Simulation summary

We ran DFT (PBE) on GaAl3PAs3 [Cm] (-0.8% uniaxial strain along [010]) and found that its calculated band gap is 1.37 eV.
We ran rev-vdW-DF2 on InNaO [P4/mmm] and found that its calculated band gap is 0.00 eV.
When Cd2V2O7 [C2/m] (-1.2% biaxial strain in the (001) plane) is calculated with r2SCAN meta-GGA, the calculated band gap is 2.80 eV.
We ran GW (G0W0@PBE) on AlIn2Sb3 [P3m1] (+2% axial strain in the [11-20] direction) (remark: doubtful: the step to a band edge, which was taken from another method's bands, may not hold here) and found that its calculated band gap is 0.81 eV.
When silicon nitride (Si3N4) [Fd-3m] (fixed Ge3N4 cell) is calculated with HSE06@PBE, the calculated band gap is 3.93 eV. When unstrained Si3N4 (amorphous) is measured, the band gap is 5.0 eV (stoichiometric).
We ran r2SCAN+D3(BJ) on RuO4 [P-43n] (at 1 GPa) and found that its calculated band gap is 2.52 eV.
We ran HSE06@PBE on InGaO3 [Cm] (-1.5% uniaxial strain along [010]) and found that its calculated band gap is 2.76 eV. Measurements on unstrained InGaO3 (β-Ga2O3 type, C2/m) find a band gap of 3.3 eV (approximate).
When a two-dimensional structure of Re2WS3Se3 (strained -2% along both in-plane axes) is calculated with HSE06@PBE, the calculated band gap is 0.64 eV.
When MoTaS2Te2 [P-6m2] (-1.6% axial strain in the [0001] direction) is calculated with SCAN, the calculated band gap is 0.00 eV.
When SnHfSr2O6 [P4/mmm] is calculated with optB88-vdW, the calculated band gap is 2.07 eV.
We ran HSE06 hybrid DFT on a two-dimensional structure of GeSnSe4 (fixed ZrSnSe4 cell) and found that its calculated band gap is 0.80 eV.
When IGZO (InGaZnO4) [R3m] (-0.8% isotropic strain within the (0001) plane) is calculated with RPBE, the calculated band gap is 1.34 eV. In experiments on unstrained InGaZnO4 (R-3m), the band gap is 3.5 eV (single crystal).
When AlGa5N4As2 [P3m1] ([0001], [1-100] shear strain component = +1.5%) is calculated with DFT-LDA, the calculated band gap is 0.00 eV.
When NbWS2Se2 [P3m1] is calculated with rev-vdW-DF2, the calculated band gap is 0.00 eV.
We ran PBEsol+D3 on Al3PAs2 [Cmc2_1] (-1.5% axial strain in the [010] direction) and found that its calculated band gap is 1.53 eV.
When lutetium monotelluride (LuTe) [Fm-3m] (fixed LuSe cell) is calculated with r2SCAN+D4, the calculated band gap is 0.00 eV.
We ran r2SCAN+rVV10 on Pt3Fe2 [R-3m] (magnetic moments reversed on every other (11-20) plane) and found that its calculated band gap is 0.00 eV.
We ran DFT (PBEsol) on a sheet of MoO3 (-2% biaxial strain in its plane) and found that its calculated band gap is 1.32 eV.
We ran WC on half-Heusler titanium cobalt antimonide [F-43m] (+2.4% axial strain along [110] at fixed cross-section) and found that its calculated band gap is 0.99 eV.
When WPb2O5 [Pnma] is calculated with DFT (PBEsol), the calculated band gap is 1.68 eV. Measurements on WPb2O5 (C2/m) find a band gap of 3.9 eV (powder, UV/Vis reflectance absorption edge).
We ran optB86b-vdW on Zr3HfO8 [Cmmm] and found that its calculated band gap is 3.38 eV.
When cubic double perovskite Pb2ScSbO6 is calculated with AM05, the calculated band gap is 2.73 eV.
We ran LAK on Mg4Se3S [Pm-3m] and found that its calculated band gap is 2.72 eV.
We ran DFT (PBEsol) on Bi2PbTe4 [I-4m2] and found that its calculated band gap is 0.00 eV. In the lab, Bi2PbTe4 (phase not stated) shows a band gap of 0.2 eV (approximate).